Simulation summary

r2SCAN meta-GGA run on MnF3 in Pm-3m finished: V/N = 14.0 Å^3/atom; vs experiment: MnF3 (C2/c): volume 12.55 Å³/atom (diffraction)
DFT (PBE) run on Ti2NiAs in Pmn21 finished: B_0 = 147 GPa
a fit to the RPA's screening (on r2SCAN's bands) run on Cs2KAg3P2 in R-3m finished: screening wavenumber = 1.17 Å⁻¹
PBEsol+DMFT at 600 K run on GaCrSbO6 in P42nm, double counting: following, kelvin: 600 finished: magnetic-ion contribution to the states at the poorer edge of that gap = 72 %
HSEsol run on Ag4MgSnTe4 in Cm finished: magnetization M = 0.00 μB/atom
r2SCAN meta-GGA run on ZrCd2Tl(111) slab in P4/mmm finished: specific surface energy = 1.10 J m⁻²
r2SCAN+rVV10 run on KZnBi in P4/nmm finished: magnetization M = 0.00 μB/atom
HSE06 hybrid DFT run on K2NiF4-type Rb2MgF4 in I4/mmm finished: calculated direct band gap = 8.88 eV
r2SCAN meta-GGA run on BaLaAgSe3 in Cmcm finished: magnetization M = 0.00 μB/atom
r2SCAN meta-GGA run on NaCo3S4 in P-3m1 finished: volumetric mass density = 4.04 g/cm3, cohesive energy E_c = 4.04 eV atom⁻¹
HSE06 hybrid DFT run on CsKZrF6 in P3m1 finished: calculated band-gap energy = 9.17 eV
r2SCAN meta-GGA run on CsPtP in P21/c finished: calculated band-gap energy = 0.00 eV